Calculations on Zr3Bi2Sb (Cmcm) (-4.5% uniaxial strain along [010]) with PET-MAD-S 1.6 (machine-learned potential) yield a V/N of 24 Å3/atom.
With SOGGA, we obtain for CuAl2-type Ta₂Ni a V/N of 15 Å3/atom. In the lab, it shows a volume of 15.69 Å³/atom (diffraction).
With r2SCAN meta-GGA, we obtain for Mg2ZnS2Te (P3m1) a V/N of 20 Å3/atom.
With PET-MAD-S 1.6 (machine-learned potential), we obtain for SrMgPd₂Hg (I-4m2) a V/N of 22 Å3/atom.
Calculations on CdZn₂SeTe₂ (P3m1) (+0.75% strain applied along the [11-20] axis) with HSE06 hybrid DFT yield a V/N of 29 Å3/atom.
With EAM (force field), we obtain for triiron aluminide (I4/mmm) (biaxial ε_∥ = -3%, (001) plane) a V/N of 12 Å3/atom.
Calculations on CIn4Cl6O (R3m) with rev-vdW-DF2 yield a V/N of 30 Å3/atom.
Calculations on TiAgZn₆ (P4/mmm) with DFT (PBEsol) yield a V/N of 14 Å3/atom.
Calculations on beta-CuCNS (R3m) (biaxial ε_∥ = -3%, (10-10) plane) with WC yield a V/N of 17 Å3/atom. In the lab, unstrained CuCNS (Pbca) shows a volume of 16.53 Å³/atom (diffraction).
Calculations on PdRh₃Ni₄As₂P₂ (Amm2) with SevenNet-l3i5 (machine-learned potential) yield a V/N of 13 Å3/atom.
Calculations on BaSrLa2CoTe2O12 (R3) with DFT (PBEsol) yield a V/N of 13 Å3/atom.
With optPBE-vdW, we obtain for SrScAgTe₃ (P2₁/m) a V/N of 30 Å3/atom.
Calculations on ZrSi2-type hafnium digermanide (+1.5% strain applied along the [100] axis) with r2SCAN meta-GGA yield a V/N of 18 Å3/atom. In the lab, unstrained HfGe2 (Cmcm) shows a volume of 18.03 Å³/atom (diffraction).
With MACE-MPA-0 (machine-learned potential), we obtain for NbW₈ (I4/mmm) (biaxial ε_∥ = -1.5%, (001) plane) a V/N of 16 Å3/atom.
Calculations on Y₃Rh₂LiIn₃ (P-62m) with PET-OMAD-S (machine-learned potential) yield a V/N of 21 Å3/atom.
With DFT (PBEsol), we obtain for ZrIr₇ (Fm-3m) a V/N of 15 Å3/atom.
Calculations on Sn4GeS4Se6 (P3m1) (+3.6% uniaxial strain along [0001]) with rev-vdW-DF2 yield a V/N of 25 Å3/atom.
Calculations on Sn₂Si₅C₆Ge (R3m) with DFT (PBEsol) yield a V/N of 13 Å3/atom.
With DFT (PBEsol), we obtain for Sc₄InY₂Sb₇ (R-3m) (at a pressure of 4.5 GPa) a V/N of 25 Å3/atom.
With r2SCAN+rVV10, we obtain for TiSeSN3Cl2 (P-1) a V/N of 19 Å3/atom.
Calculations on V₂InN (R3m) with PET-OMAD-S (machine-learned potential) yield a V/N of 13 Å3/atom.
Calculations on Ge₂TeSe₆ (C2/m) (biaxial ε_∥ = +1.6%, (010) plane) with rev-vdW-DF2 yield a V/N of 25 Å3/atom.
Calculations on SbRuO3 (Pm-3m) with DFT (PBEsol) yield a V/N of 12 Å3/atom.
With HSE06 hybrid DFT, we obtain for Cd₂Zn₃Ga₃ (R32) (biaxial ε_∥ = +2%, (0001) plane) a V/N of 19 Å3/atom.
Calculations on C8H4N2 (P21/c) with HSE06+D3 yield a V/N of 11 Å3/atom. In experiments on it, the volume is 11.77 Å³/atom (293 K, diffraction).
With rev-vdW-DF2, we obtain for C₁₈H₁₂Br₄ (P-1) a V/N of 13 Å3/atom.
With EAM (force field), we obtain for Pt2AuCu2Pd3 (C2/m) (+2.4% uniaxial strain along [010]) a V/N of 14 Å3/atom.
With r2SCAN meta-GGA, we obtain for ScAg₂O₄ (I4₁/a) (+0.75% strain applied along the [001] axis) a V/N of 12 Å3/atom.
Calculations on C₄H₄I₂ZnN₂ (C2/c) with rVV10 yield a V/N of 15 Å3/atom.
Calculations on V3Cr5 (Cmmm) with PET-OMat-S (machine-learned potential) yield a V/N of 12 Å3/atom.
Calculations on Nb₆W₅Ni (Immm) with HISS yield a V/N of 16 Å3/atom.
With DFT (PBEsol), we obtain for Co₄Ru₅ (I4/mmm) (-1% strain applied along the [110] axis) a V/N of 12 Å3/atom.